Calculated properties

| formula | space group | case | theory | remark | result | experimental value |
|---|---|---|---|---|---|---|
| Cu2SiTe3 | Cc | - | PBEsol | - | a-axis lattice constant 7.169 Å; unit-cell edge length b 12.48 Å; c lattice constant 7.198 Å; crystal density 5.869 g/cc; mean nearest-neighbor separation 2.525 Å; lattice parameter β (conventional cell) 109.1 ° | Cu2SiTe3 (phase not stated): density = 5.69 g/cm³ (300 K) |
| Hg$_{2}$SeTe | P$\bar{4}$m2 | substitutional Cl impurity at the Te site, Cl doping level: 25% | r2SCAN | - | a-axis lattice constant 4.534 Å; c lattice constant 12.74 Å; average distance from the impurity site to the 4 nearest atoms 2.952 Å; atomic volume change ΔΩ/Ω$_{0}$ 0.854 % | - |
| TiIr6Rh | Fm-3m | Fe substituting for Rh, 1 in 4 | r2SCAN | - | a-axis lattice constant 7.678 Å; average distance from the impurity site to the 12 nearest atoms 2.712 Å; atomic volume change ΔΩ/Ω$_{0}$ -0.238 % | - |
| Ga$_{3}$Al$_{5}$N$_{7}$As | Cm | - | r2SCAN | - | a-axis lattice constant 21.78 Å; unit-cell edge length b 3.241 Å; c lattice constant 5.602 Å | - |
| Hf$_{2}$ZrNi | P4/mmm | - | r2SCAN | - | a-axis lattice constant 3.188 Å; c lattice constant 7.498 Å | - |
| Hf3SnSSe7 | P3m1 | - | r2SCAN+D3(BJ) | - | a-axis lattice constant 3.755 Å; c lattice constant 24.73 Å | - |
| Zr6PtIn | Pm-3 | W substituting for Zr, 1 in 24 | r2SCAN | - | a-axis lattice constant 5.509 Å; average distance from the impurity site to the 14 nearest atoms 3.148 Å; atomic volume change ΔΩ/Ω$_{0}$ -1.313 % | - |
| Mn$_{3}$FeP$_{2}$ | Pm | - | r2SCAN | doubtful | a-axis lattice constant 6.035 Å; unit-cell edge length b 3.555 Å; c lattice constant 6.744 Å | - |
| tetragonal perovskite SrRuO$_{3}$ | I4/mcm | substitutional Y impurity at the Ru site, substitution level 1/8 | r2SCAN | - | a-axis lattice constant 5.573 Å; c lattice constant 8.060 Å; average distance from the impurity site to the 6 nearest atoms 2.146 Å; atomic volume change ΔΩ/Ω$_{0}$ 3.163 % | - |
| AuNTi$_{3}$ | No. 63 | P on the N site ($\mathrm{P_{N}}$), 1-in-6 replacement | r2SCAN | - | a-axis lattice constant 3.151 Å; unit-cell edge length b 10.90 Å; c lattice constant 8.499 Å; average distance from the impurity site to the 6 nearest atoms 2.322 Å; atomic volume change ΔΩ/Ω$_{0}$ 3.453 % | - |
| LaRh$_{2}$PtB | P2/m | substitutional Y impurity at the La site, substitution level 1/6 | r2SCAN | - | a-axis lattice constant 4.245 Å; unit-cell edge length b 4.303 Å; c lattice constant 4.301 Å; average distance from the impurity site to the 12 nearest atoms 2.979 Å; atomic volume change ΔΩ/Ω$_{0}$ -0.996 % | - |
| Ag$_{2}$S | P2$_{1}$2$_{1}$2$_{1}$ | - | r2SCAN | - | a-axis lattice constant 4.335 Å; unit-cell edge length b 6.915 Å; c lattice constant 7.322 Å; crystal density 7.499 g/cc; mean nearest-neighbor separation 2.575 Å; minimum atomic pair distance r$_{min}$ 2.555 Å | Ag2S (α, monoclinic, P21/c): density = 7.23 g/cm³ |
| Na2H4NiSe2O10 | P-1 | N substituting for O (site 4 of 5), 1 in 20 | HSE06 | - | a-axis lattice constant 5.527 Å; unit-cell edge length b 5.990 Å; c lattice constant 7.295 Å; d$_{avg}$ (doped site to nearest atom) 1.723 Å; atomic volume change ΔΩ/Ω$_{0}$ 0.785 % | - |
| In$_{8}$PAs$_{3}$Sb$_{4}$ | Cm | substitutional Te impurity at the Sb site (site 2 of 4), substitution level 1/12 | r2SCAN | - | a-axis lattice constant 7.757 Å; unit-cell edge length b 4.476 Å; c lattice constant 29.23 Å; average distance from the impurity site to the 4 nearest atoms 2.921 Å; atomic volume change ΔΩ/Ω$_{0}$ 0.518 % | - |
| MnSb$_{2}$S$_{4}$ | P$\bar{1}$ | substitutional Se impurity at the S site (site 4 of 4), substitution level 1/16 | r2SCAN+rVV10 | not the ground state | a-axis lattice constant 3.813 Å; unit-cell edge length b 6.617 Å; c lattice constant 13.84 Å; average distance from the impurity site to the 3 nearest atoms 2.673 Å; atomic volume change ΔΩ/Ω$_{0}$ 0.506 % | - |
| Ba$_{2}$CdB$_{2}$O$_{6}$ | C2/m | - | HSE06 | - | a-axis lattice constant 9.696 Å; unit-cell edge length b 5.353 Å; c lattice constant 6.626 Å; crystal density 5.548 g/cc; mean nearest-neighbor separation 1.709 Å; lattice parameter β (conventional cell) 118.5 ° | a = 9.63 Å (on the paper's own axes) |
| RuCu3Zn4 | P4/mmm | - | r2SCAN | - | a-axis lattice constant 3.928 Å; c lattice constant 6.581 Å | - |
| La2Ni2Ga | P4/mbm | - | r2SCAN | - | a-axis lattice constant 7.386 Å; c lattice constant 3.876 Å; crystal density 7.303 g/cc; mean nearest-neighbor separation 2.708 Å; minimum atomic pair distance r$_{min}$ 2.468 Å | - |
| ScCuGa | Pnma | - | r2SCAN | - | a-axis lattice constant 6.516 Å; unit-cell edge length b 4.186 Å; c lattice constant 7.221 Å; crystal density 6.011 g/cc; mean nearest-neighbor separation 2.571 Å; Cu–neighbour distance averaged over the 10 closest atoms 2.759 Å | - |
| YBr$_{3}$ | R$\bar{3}$ | - | r2SCAN+D3(BJ) | - | a-axis lattice constant 7.087 Å; c lattice constant 19.13 Å; crystal density 3.934 g/cc; mean nearest-neighbor separation 2.796 Å; average interlayer spacing 6.378 Å | a = 7.072, c = 19.15 Å (BiI3 type), density = 3.95 g/cm³ (FeCl3 type) |
| Cd$_{7}$STe$_{6}$ | R3m | substitutional Al impurity at the Cd site (site 5 of 7), substitution level 1/21 | r2SCAN | - | a-axis lattice constant 4.583 Å; c lattice constant 77.99 Å; average distance from the impurity site to the 4 nearest atoms 2.569 Å; atomic volume change ΔΩ/Ω$_{0}$ 0.106 % | - |
| Y$_{3}$Zn$_{2}$Al$_{7}$ | R$\bar{3}$m | - | r2SCAN | - | a-axis lattice constant 5.523 Å; c lattice constant 25.73 Å | - |
| tetragonal zircon BiVO4 | I41/amd | P substituting for Bi, 1 in 6 | r2SCAN | - | a-axis lattice constant 7.309 Å; c lattice constant 6.482 Å; average distance from the impurity site to the 8 nearest atoms 2.502 Å; atomic volume change ΔΩ/Ω$_{0}$ 0.682 % | - |
| MgY3Zn4 | R-3m | - | r2SCAN | - | a-axis lattice constant 4.915 Å; c lattice constant 24.51 Å | - |